| Crystal | Symmetry | System | Functional | Result | observed |
|---|---|---|---|---|---|
| Mg2OsH6 | Fm-3m | +2% biaxial strain in the (111) plane | GGA-PBEsol | cell parameter a 6.678 Å; density ρ 5.466 g/cm³; mean nearest-neighbour distance 1.839 Å; minimum first-shell coordination distance d_min of H 1.698 Å; longest H bond length in the first coordination shell 1.698 Å; ε⊥ (normal to the (111) plane) -1.087 % | unstrained Mg2OsH6 (K2PtCl6 type, Fm-3m): a = 6.683 Å (powder, X-ray and neutron diffraction) |
| NiPdSi2 | No. 26 | - | GGA-PBE | cell parameter a 3.391 Å; unit cell dimension b 5.939 Å; cell length c 5.412 Å; density ρ 6.742 g/cm³; mean nearest-neighbour distance 2.350 Å | - |
| zirconia | No. 137 | uniaxial strain ∥ [001]: +2% | GGA-PBEsol | cell parameter a 3.578 Å; cell length c 5.282 Å; density ρ 6.054 g/cm³; mean nearest-neighbour distance 2.066 Å; minimum first-shell coordination distance d_min of Zr 2.066 Å; longest Zr bond length in the first coordination shell 2.066 Å | unstrained ZrO2 (P42/nmc): a = 3.592, c = 5.179 Å (diffraction); unstrained ZrO2 (tetragonal, P42/nmc): density = 6.1 g/cm³ (theoretical density) |
| NSiTi | No. 109 | +0.8% (001) biaxial strain | GGA-PBE | cell parameter a 4.273 Å; cell length c 7.580 Å; density ρ 4.318 g/cm³; mean nearest-neighbour distance 1.947 Å; minimum first-shell coordination distance d_min of N 1.878 Å; longest N bond length in the first coordination shell 2.145 Å | - |